Computed values

At the r²SCAN level, the (100) surface of CoCu2 (I4/mmm) (6.1 Å film) shows a density of states within about 0.2 eV of the Fermi energy of 0.572 states/eV per atom, a spin polarisation near the Fermi level of -49.39 % and a largest single-site spin moment (m_max) of 1.963 Bohr magnetons. At the GGA-PBEsol level, the neutral point defect V_Pd in PdAu (R-3m, #166) (32-atom supercell under +0.75% (0001) biaxial strain ({111} of the parent cubic lattice)) shows a mean radial displacement of the defect's first coordination shell (positive outward) of -0.027 Å and a maximum host-atom displacement Δr_max of 0.050 Å. According to PBE+D3, alpha-cristobalite-like CO2 has a highest zone-center phonon frequency of the computed cell of 1230 1/cm. In experiments on KLuS2 (R-3m), the optical gap is 4.03 eV (at room temperature, by photoluminescence excitation, on Eu-doped single-crystalline platelets). According to HSE06@PBE, KLuS2 (R-3m, #166) has a calculated energy gap of 3.39 eV. According to PBE+D3(BJ), a two-dimensional crystal of Sb2Se2Te (R3m, #160) (layer count 1) has a calculated lowest direct band-gap energy E_dir of 0.974 eV. At the GGA-PBEsol level, a (100) slab of B2Te5 (I4/m, #87) (thickness t = 16.0 Å) shows a calculated energy gap of 0.60 eV. At the GGA-PBE level, a (11-20) slab of NaBiSeTe (R3m, #160) (thickness t = 6.5 Å) shows an E_surf of 0.46 J/m². At the GGA-PBE level, a (101) slab of CoNiSi4 (P4/mmm, #123) (thickness t = 6.2 Å) shows a work function φ of 4.98 eV. At the GGA-PBEsol level, ordered Sn0.5Si0.5O2 (C222_1, #20) shows a softest optical mode frequency at q = 0 (negative if unstable) of 62.13 1/cm and a mean clamped-ion dielectric constant of 2.818. According to PW91, the neutral point defect V_Ga (next to 8 Ga, 3 Nb and 1 Ta) in ordered Ta0.5Nb0.5Ga3 (C2/m, #12) (supercell of 24 atoms) has a density of states within about 0.4 eV of the Fermi energy of 0.319 states/eV per atom. As measured, Pt3Fe (Pm-3m) has an ordered moment of 3.3 μB (for Fe). According to r²SCAN, Pt3Fe (P4/mmm, #123) has a density of states within about 0.4 eV of the Fermi energy of 0.715 states/eV per atom and a largest single-site spin moment (m_max) of 3.632 Bohr magnetons. According to PBE0@PBE, Hf2SnSiO8 (I-4m2, #119) has a calculated largest energy gap near the Fermi level of 6.105 eV and a calculated E_gap (HOMO-LUMO) of 6.105 eV. According to PET-OMAD-S (machine-learned potential), Ga4TeSeS2 (Pm, #6) has an E_form of -0.44 eV per atom. According to PET-OMat-S (machine-learned potential), the (100) surface of CoGa3 (P42/mnm) (15.7 Å film) has an E_surf of 1.39 J/m². According to revTPSS, CsRbSnBr6 (F-43m, #216) has an E_form of -1.37 eV per atom. According to GGA-PBEsol, CrMoB4 (Immm, #71) has a ρ_calc of 6.494 g/cm^3, an average distance from each atom to its closest neighbor of 1.927 Å, a unit-cell edge length a of 3.006 Å, a unit-cell edge length b of 5.193 Å, a cell parameter along the c axis of 6.263 Å and an average bond length from Mo to its 12 closest atoms of 2.341 Å.